Computed values

SmInS3 [Pnma] was studied in HSE06 (remark: 4f levels left out), where its computed minimum direct band gap equals 1.93 eV and its computed band gap with SOC equals 1.67 eV.
Within HSE06, Sr5Al2F16 [Ccce] is found to have a computed minimum direct band gap of 9.38 eV.
Within HSE06, HfTi3O8 [P-1] is found to have a computed minimum direct band gap of 4.07 eV.
Within HSE06, Cd2SiO4 [Pnma] is found to have a computed minimum direct band gap of 3.45 eV and a computed band gap with SOC of 3.45 eV.
SiSe [Cmc21] was studied in HSE06, where its computed minimum direct band gap equals 1.14 eV.
Within HSE06, Sb2OS2 [P4/nmm] is found to have a computed minimum direct band gap of 0.46 eV.
Within HSE06, Ag2HgSnSeS3 [Cm] is found to have a computed minimum direct band gap of 0.83 eV, a computed band gap with SOC of 0.82 eV, a mass per unit volume of 5.73 g/cc and a decomposition energy (negative if stable) of 6 meV/atom.
zincblende GeSi [F-43m] was studied in HSE06, where its computed minimum direct band gap equals 2.50 eV, its mass per unit volume equals 3.91 g/cc and its decomposition energy (negative if stable) equals 18 meV/atom.
Within HSE06, CdGeO3 ilmenite [R-3] is found to have a computed minimum direct band gap of 3.59 eV and a computed band gap with SOC of 3.43 eV.
FeIrO4 [I4_1md] was studied in HSE06, where its computed minimum direct band gap equals 0.66 eV.
Cd2Sb3Br [C2/c] was studied in HSE06, where its computed minimum direct band gap equals 1.73 eV and its computed band gap with SOC equals 1.35 eV.
Experiment gives Te (P3121) a band gap of 0.32 eV (298 K) and a band gap of 0.34 eV (300 K). trigonal Te was studied in HSE06, where its computed minimum direct band gap equals 0.63 eV and its computed band gap with SOC equals 0.38 eV.
Ca2BiO2(PO4) [Cmc2_1] was studied in HSE06, where its computed minimum direct band gap equals 4.75 eV.
When ZnGa2O4 (Fd-3m) is measured, the density is 6.15 g/cm³. Within HSE06, spinel ZnGa2O4 is found to have a computed minimum direct band gap of 4.60 eV, a mass per unit volume of 6.17 g/cc and a decomposition energy (negative if stable) of -51 meV/atom.
K4CaBr6 [R-3c] was studied in HSE06, where its computed minimum direct band gap equals 5.62 eV.
In the lab, MgGeP2 (sphalerite, F-43m) shows a band gap of 2.0 eV. Within HSE06, MgGeP2 [I-42d] is found to have a computed minimum direct band gap of 2.11 eV.
When Sr2CaMoO6 (P21/c) is measured, the band gap is 2.7 eV (powder, diffuse reflectance). Sr2CaMoO6 [P2_1/c] was studied in HSE06, where its computed minimum direct band gap equals 3.83 eV.
Measurements on CdP2 (P43212) find a band gap of 2.02 eV (single crystal, 293 K). beta-CdP2 [P4_32_12] was studied in HSE06, where its computed minimum direct band gap equals 2.30 eV.
Sb2AsSe2 [C2/m] was studied in HSE06, where its computed minimum direct band gap equals 0.52 eV.
Within HSE06, Ag2Zn2TeO6 [C2/m] is found to have a computed minimum direct band gap of 2.27 eV.
CsAsTeO6 [Imma] was studied in HSE06, where its computed minimum direct band gap equals 2.37 eV, its computed band gap with SOC equals 1.97 eV, its mass per unit volume equals 6.01 g/cc and its decomposition energy (negative if stable) equals 62 meV/atom.
When Sm2S3 (Pnma) is measured, the band gap is 1.71 eV (orthorhombic). Within HSE06, α-Sm2S3 [Pnma] (remark: 4f levels left out) is found to have a computed minimum direct band gap of 1.31 eV and a computed band gap with SOC of 1.29 eV.
Within HSE06, orthorhombic In2Mo3O12 is found to have a computed minimum direct band gap of 5.66 eV, a mass per unit volume of 3.68 g/cc and a decomposition energy (negative if stable) of -87 meV/atom.
Within HSE06+D3, CdBeTe2 [I-42d] is found to have a computed minimum direct band gap of 2.67 eV, a computed band gap with SOC of 2.35 eV, a mass per unit volume of 5.89 g/cc and a decomposition energy (negative if stable) of 18 meV/atom.
In the lab, NaCl (Fm-3m) shows a band gap of 8.7 eV (single crystal, direct). NaCl [P6_3/mmc] was studied in HSE06, where its computed minimum direct band gap equals 6.13 eV.
Measurements on Li2SnTeO6 (Pnn2) find a band gap of 4.0 eV. Li2SnTeO6 [Pnn2] was studied in HSE06, where its computed minimum direct band gap equals 4.28 eV.
Within HSE06, SrSi2O5 [P-1] is found to have a computed minimum direct band gap of 6.87 eV.
Within HSE06, GaTa3O9 [Pmma] is found to have a computed minimum direct band gap of 4.40 eV, a mass per unit volume of 7.98 g/cc and a decomposition energy (negative if stable) of 99 meV/atom.
TmBiPo3 [R3m] was studied in HSE06 (remark: 4f levels left out), where its computed minimum direct band gap equals 0.70 eV.
Within HSE06, MgHg4Te5 [I-4] is found to have a computed minimum direct band gap of 0.63 eV and a computed band gap with SOC of 0.34 eV.
Cs2GaF5 [P4/mmm] was studied in HSE06, where its computed minimum direct band gap equals 7.97 eV.
YRuO4 [Pc] was studied in HSE06, where its computed minimum direct band gap equals 2.09 eV and its computed band gap with SOC equals 1.99 eV.